1. monoclinic O3SeSr in P2_1/m: HSE06 calculated bandgap 5.20 eV
2. tetragonal AuP5Sr8 in I-4, neutral Sr vacancy (site 1 of 2), 28-atom cell, μ_i = μ_i(pure element): optB88-vdW (remark: doubtful: it includes the strain energy of another functional's geometry) E_f 3.98 eV
3. orthorhombic CaN6 in Fddd: HSE06 modulus of rigidity (Hill average) 24.14 GPa, E_VRH 61.80 GPa, Hill-averaged Poisson ratio 0.280, longitudinal acoustic velocity (polycrystalline average) 6.009 km/s, polycrystalline shear wave velocity 3.321 km/s, Debye temperature from elastic constants 463.2 K
4. FeCo4Pt5 in Pmmm: r2SCAN a-axis lattice constant 2.692 Å, length of lattice vector b 3.719 Å, cell parameter along the c axis 13.46 Å
5. monoclinic Fe2NbTe3 in P2_1/m, sheet, 1 monolayer: rVV10 magnetic moment per atom 0.73 μB per atom
6. monoclinic CsRbS4Sc2 in Pm: SG4 calculated bandgap 1.72 eV
7. orthorhombic AlCCo2Y in Cmcm, Cu incorporated on the Co sublattice, substituted fraction x = 1/12: optB88-vdW near-Fermi-level density of states (DOS, window half-width ≈ 0.4 eV) 0.574 states/eV per atom
8. monoclinic Al2GaMg2 in P2/m, (100) face, d_slab = 13.0 Å: r2SCAN+D3(BJ) electron work function 3.71 eV
9. RaI4 in P-1: PET-MAD-S 1.6 (machine-learned potential) modulus of rigidity (Hill average) 5.91 GPa, E_VRH 15.35 GPa, Hill-averaged Poisson ratio 0.299, longitudinal acoustic velocity (polycrystalline average) 1.941 km/s, polycrystalline shear wave velocity 1.039 km/s, Debye temperature from elastic constants 97.49 K
10. O3-CoNaO2, (11-20) face, d_slab = 7.2 Å: PBEsol highest spin magnetic moment among all atomic sites 2.517 Bohr magnetons
11. rhombohedral Cd5S4Se in R-3m, (11-20) face, d_slab = 7.7 Å: HSE06 (remark: doubtful: it includes the strain energy of another functional's geometry) γ_surf 0.55 J/m²
12. triclinic Pb7S6Se2Sn in P-1, neutral O interstitial, 32-atom cell, μ_i = μ_i(pure element): r2SCAN E_f -0.31 eV
13. TaMnCoGa in F-43m: HSE06 calculated bandgap 1.13 eV
14. tetragonal AlSb in P4_2/mnm, (100) face, d_slab = 15.0 Å: BLYP valence band maximum below the vacuum level 4.82 eV [experimental value: AlSb (F-43m): ionisation energy 5.2 eV]
15. GeO2 in C2/c: PBEsol average volume per atom 13.2 Å³ per atom [experimental value: GeO2 (P42/mnm): volume 9.23 Å³/atom (diffraction)]
16. rhombohedral In3Se4 in R-3m, Hf incorporated on the In sublattice (6-fold site), substituted fraction x = 1/12: HSEsol near-Fermi-level density of states (DOS, window half-width ≈ 0.4 eV) 0.267 states/eV per atom
17. cubic In2Ir2O7 in Fd-3m: PBEsol a-axis lattice constant 10.01 Å, volumetric mass density 9.619 g/cm^3, mean nearest-neighbour (NN) spacing 2.020 Å, In–neighbour distance averaged over the 8 closest atoms 2.355 Å [experimental value: a = 9.988 Å (295 K, powder X-ray diffraction)]
18. trigonal GaIn5P4Sb2 in P3m1: HSEsol calculated HOMO-LUMO energy gap ΔE_HL 0.000 eV
19. trigonal Cl6InNiRb in P312: PBEsol+DMFT largest local d moment surviving at long times in the paramagnet 1.883 Bohr magnetons, instantaneous d-shell moment (maximum over sites) 1.915 Bohr magnetons
20. tetragonal IrMg3Y4 in P4/mmm, neutral antisite Y on the Ir sublattice, 32-atom cell, μ_i = μ_i(pure element): PET-MAD-S 1.6 (machine-learned potential) E_f 2.91 eV
21. orthorhombic GePt, (110) face, d_slab = 4.7 Å: MACE-MPA-0 (machine-learned potential) γ_surf 1.01 J/m²
22. orthorhombic SiTi5 in Cmmm, (100) face, d_slab = 3.9 Å: HSE06 (remark: doubtful: it includes the strain energy of another functional's geometry) γ_surf 1.78 J/m²
23. rhombohedral Ba4HfO12Ru2Sn in R-3m: MACE-MPA-0 (machine-learned potential) average volume per atom 15.0 Å³ per atom
24. triclinic N7PTi5Zr3 in P1, near configuration: PBEsol (remark: doubtful: the reference from which the result counts may be unsound) E_int of the pair (< 0 for attraction) -0.509 eV